LiHfNO [Pmmn] / MACE-MPA-0+D3(BJ) (machine-learned potential) / heat of formation: -2.43 eV/atom
InB3N4 [P-4m2] / DFT-PBEsol / Hill shear modulus: 189.2 GPa / E_VRH: 466.8 GPa / C11: 624.0 GPa / C12: 65.29 GPa / C13: 163.9 GPa
BaMgPO4F [C2/c] / DFT-PBEsol / electron effective mass: 0.45 m₀
ordered K1.5Li1.5P [R-3m] / PBEsol+D3(BJ) / heat of formation: -0.46 eV/atom
Zr2N2O [C2/m] / r2SCAN+D3(BJ) / heat of formation: -2.35 eV/atom
Zr4Al [I4/m] / DFT (r2SCAN) / density of electronic states g(E) within roughly 0.4 eV on either side of the Fermi level: 1.090 states/eV per atom
Rb2GaAlO4 [I-4] / PET-MAD-S 1.6 (machine-learned potential) / average volume per atom: 15.9 Å^3/atom
Hg3S2Se [Cmc2_1] / r2SCAN0 / calculated direct band gap: 0.981 eV
CdHgSeTe [Pm], -0.8% uniaxial strain along [001] / MACE-MPA-0 (machine-learned potential) / E(ε) − E(0): 0.253 meV/atom / applied uniaxial stress (σ > 0 for tension): -0.301 GPa
CaGeN [P4/nmm] / DFT (LDA) / density of electronic states g(E) within roughly 0.2 eV on either side of the Fermi level: 0.165 states/eV per atom
tetragonal barium molybdate(VI), +0.75% biaxial strain in the (001) plane / TPSSh / calculated direct band gap: 5.088 eV; vs observed: unstrained BaMoO4 (I41/a): band gap = 4.43 eV (Urbach fit of absorption edge)
Y2CoSn3 [Cm] / PET-OMat-S (machine-learned potential) / Hill shear modulus: 28.52 GPa / E_VRH: 75.45 GPa / Poisson's ratio ν_H in the Hill approximation: 0.323 / polycrystalline longitudinal sound velocity: 3.950 km/s / polycrystalline shear wave velocity: 2.021 km/s / θ_D^el: 235.3 K
TiPtSSe3 [Pm] / HSE06+D3(BJ) / calculated direct band gap: 0.762 eV
Al5Ga [C2] / hybrid DFT (HSE06) / density of electronic states g(E) within roughly 0.4 eV on either side of the Fermi level: 0.169 states/eV per atom
In2Si2S3O3 [P1], -2% uniaxial strain along [001] / DFT (r2SCAN) (remark: without LO-TO splitting) / highest phonon wavenumber at q = 0 (without LO–TO splitting): 881 cm^-1
CuInSnTe4 [I-4] / DFT (LDA) (remark: without LO-TO splitting) / highest phonon wavenumber at q = 0 (without LO–TO splitting): 186 cm^-1
V3Mo2Ru [P4/mmm] / TPSS / heat of formation: -0.21 eV/atom
Mg2CdZnSe4 [Cm] / DFT-PBEsol / m_h* (harmonic average over directions): 0.429 m₀ / Hill shear modulus: 16.76 GPa / E_VRH: 45.39 GPa / ω_max(Γ) of the simulation cell: 294.2 cm^-1 / ΔH_mix relative to Cd3ZnSe4 (Cm) and Mg3ZnSe4 (Cm): 1.846 meV/atom / Poisson's ratio ν_H in the Hill approximation: 0.354
ZrAgGa [P-6m2], on the lattice of ZrAgAl / DFT (r2SCAN) / product of resistivity and electron mean free path in the ab plane: 20.03 10⁻¹⁶ Ω m² / out-of-plane (c-axis) ρλ product: 9.752 10⁻¹⁶ Ω m²
TaRh [Cmcm] / DFT (r2SCAN) / heat of formation: -0.48 eV/atom
Ti2NbAl3 [Cmmm] / hybrid DFT (HSE06) / calculated band gap E_g: 0.00 eV
aluminium monotelluride [F-43m] / RPA@r2SCAN / heat of formation: 0.06 eV/atom
LaCo2GeP [I4mm] / PBEsol+SOC / density of electronic states g(E) within roughly 0.2 eV on either side of the Fermi level: 0.633 states/eV per atom / largest local spin magnetic moment μ_spin: 0.685 Bohr magnetons / magnitude of the largest atomic orbital magnetic moment: 0.036 Bohr magnetons
VZrCN [R-3m] / DFT (r2SCAN) / average volume per atom: 10.6 Å^3/atom